Simulation summary

At the HSE06 level, Ba2SrSn3O9 (space group P4/mmm) shows a computed Eg of 2.26 eV. At the optB86b-vdW level, CoNiGeSi (space group Pmm2, #25) (remark: doubtful: it relaxed to a cell whose proportions differ from the given one's by over 8%) shows a computed Eg of 0.00 eV. According to revPBE+D3(BJ), Cd₄Te₃Se (space group P-43m, #215) has a computed Eg of 0.74 eV. At the PBE level, ZnSiH₆ (space group Imma, #74) shows a computed Eg of 1.35 eV. In the lab, InGaP2 (phase not stated) shows a band gap of 1.8 eV. According to HSE06@PBE, CuAu-type InGaP₂ has a computed Eg of 1.46 eV. As measured, Mo0.5W0.5Se2 (monolayer, P63/mmc) has an optical gap of 1.65 eV (monolayer, 12 K, photoluminescence). According to GW (G0W0@PBE), WMoSe4 (space group Pmma) has a computed Eg of 1.23 eV. At the HSE06 level, Ag₂TaNbO₆ (space group R3, #146) (under biaxial strain of -1.5% in the (0001) plane) shows a computed Eg of 3.00 eV. At the PBEsol level, Mg₂GaVP₄ (space group I-4, #82) shows a computed Eg of 0.00 eV. At the HSE06 level, Ba₂CeZrO₆ (space group P4/mmm, #123) shows a computed Eg of 4.40 eV. At the PBE+D3(BJ) level, KAlTe₂ (space group I4/mcm, #140) shows a computed Eg of 1.66 eV. According to HSE06@PBE, Al₂PSb (space group P-4m2, #115) (applied [110]–[001] shear of +1.2%) has a computed Eg of 1.22 eV. At the HSE06 level, AlGaN₂ (space group P3m1, #156) shows a computed Eg of 4.01 eV. According to vdW-DF-cx, ScNbSi (space group Fmmm, #69) has a computed Eg of 0.00 eV. Measurements on unstrained In2S3 (β, I41/amd) find a band gap of 2.1 eV (indirect). At the PBEsol level, In2S3 (space group R-3c) (+3% biaxial strain in the (11-20) plane, other dimensions held) (remark: doubtful: the gap is so narrow that the bands may be crossed or inverted) shows a computed Eg of 0.09 eV. At the GFN1-xTB (tight binding) level, ZrTi₃S₈ (space group C222, #21) (-1.5% biaxial (001) strain at constant perpendicular cell length) shows a computed Eg of 0.29 eV. According to RPBE, Ta₂W₃Nb (space group Cmm2, #35) has a computed Eg of 0.00 eV. According to optB88-vdW, B₂NP (space group Amm2, #38) has a computed Eg of 1.13 eV. At the HSEsol level, Sc₂InN₃ (space group P-3m1, #164) (under biaxial strain of +2% in the (0001) plane) shows a computed Eg of 2.17 eV. According to PW91, BiAs (space group R3m, #160) has a computed Eg of 0.00 eV. According to LDA, GaAl (space group R-3m, #166) (applied [1-100]–[0001] shear of +1.5%) has a computed Eg of 0.00 eV. At the PBE0@PBE level, GeSiN₂O (space group P2₁, #4) shows a computed Eg of 5.91 eV. At the PBE+D3(BJ) level, VReS3Te (space group P3m1) shows a computed Eg of 0.00 eV. When Si0.5Ge0.5 (alloy, amorphous) is measured, the optical gap is 1.43 eV (film, hydrogenated a-Si,Ge:H, about 50 at.% Ge, magnetron sputtered, Tauc plot). At the HSE06 level, SiGe (space group P-3m1) shows a computed Eg of 0.80 eV. According to PBEsol, ScNiP (space group F-43m) has a computed Eg of 0.59 eV. As measured, GaN (P63mc) has a band gap of 3.5 eV (wurtzite). At the GW (G0W0@PBE) level, GaN shows a computed Eg of 2.82 eV. At the HSE06 level, Cr₂TiS₄ (space group C2/m, #12) (-1% uniaxial strain parallel to [001]) shows a computed Eg of 0.00 eV. As measured, SrTiO3 (Pm-3m) has a band gap of 3.2 eV (cubic perovskite). At the GW (G0W0@PBE) level, tausonite (SrTiO₃) shows a computed Eg of 3.19 eV. According to GW (G0W0@PBE), rock-salt MgS (space group Fm-3m) (at 10 GPa) has a computed Eg of 4.44 eV. According to HSE06@PBE, a nanosheet of Ga₆TeSe₂S₃ (-0.8% uniaxial strain along the shortest lattice vector) has a computed Eg of 2.69 eV. According to r²SCAN+D3(BJ), Ga₄TeSe₂S (space group P3m1, #156) has a computed Eg of 0.74 eV. At the PBE0 level, AlBNAs (space group P-6m2) (on the lattice of AlBNP) shows a computed Eg of 1.51 eV. As measured, ZnO (F-43m) has a band gap of 3.27 eV (zinc blende). At the r2SCAN level, B3 ZnO shows a computed Eg of 1.13 eV.